Calculated properties

DFT-r2SCAN gives Mg3PI3 (space group Pm) a static dielectric constant of 6.5.
DFT-PBEsol predicts that Be2Hg4TeSe5 (space group Cm) (-4.5% (001) biaxial strain) has a cell volume per atom of 23.5 Å3/atom.
r2SCAN+rVV10 predicts that Na4CaSb2 (space group R-3m) has a harmonic mean of the directional hole effective masses of 0.509 m_e.
DFT-r2SCAN gives ZrAu2Ga (space group Fm-3m) a cell volume per atom of 18.1 Å3/atom.
DFT-r2SCAN gives YSeO3F (space group P2_1/m) (+1.5% uniaxial deformation along [100], cell otherwise fixed) an average nearest-neighbor distance of 1.869 Å, a minimum distance from Y to its nearest neighbors of 2.217 Å and a longest Y bond length in the first coordination shell of 2.401 Å.
TM predicts that Pd2CuSn (space group I4/mmm) has a ΔE_f of -0.48 eV/atom.
SCAN gives Mg2TiTaN4 (space group P2/m) (remark: doubtful: it includes the strain energy of another functional's geometry) a ΔE_f of -1.48 eV/atom.
Stillinger-Weber (force field) gives HgCd5S4Te2 (space group R3) a cell volume per atom of 27.6 Å3/atom.
DFT-r2SCAN gives SrFI (space group P4/nmm) a ρ of 4.660 g/cm^3, an average nearest-neighbor distance of 2.813 Å, a lattice parameter a of 4.252 Å and a ⟨d_NN⟩ (F site, 12-fold coordination) of 3.054 Å. In the lab, SrFI (P4/nmm) shows a = 4.253 Å.
r2SCAN+D4 predicts that NaH2I (space group P2_1/m) has an electron effective mass m* of 0.53 m_e.
DFT-HSE06 predicts that ZnAu (space group R-3m) (4:4 superlattice) has a calculated E_g of 0.00 eV. Experiment gives ZnAu (CsCl type, Pm-3m) a band gap of 0 eV (a metal, no gap).
SevenNet-0+D3(BJ) (machine-learned potential) predicts that MgZnSiO4 (space group Cmc2_1) (remark: doubtful: the cell and its end members may not have kept one structure) has a mixing enthalpy with respect to Cmc21 Mg2SiO4 and Cmc21 Zn2SiO4 of -0.746 meV/atom.
DFT-HSE06 gives CaCrMnP2 (space group I-4m2) (-3% (100) biaxial strain) a net magnetization of 1.22 Bohr magnetons per atom.
DFT-r2SCAN predicts that MgZn2O3 (space group I4/mmm) (P = 1.5 GPa) has a calculated E_g of 2.27 eV. As measured, MgZn2O3 (alloy, P63mc) has a band gap of 3.99 eV (film, optical transmission).
DFT-HSE06 predicts that LiAgAl2Te4 (space group I-42m) has a calculated E_g of 1.99 eV.
DFT-PBEsol gives Y3PdLi2 (space group P4/mmm) a calculated E_g of 0.00 eV.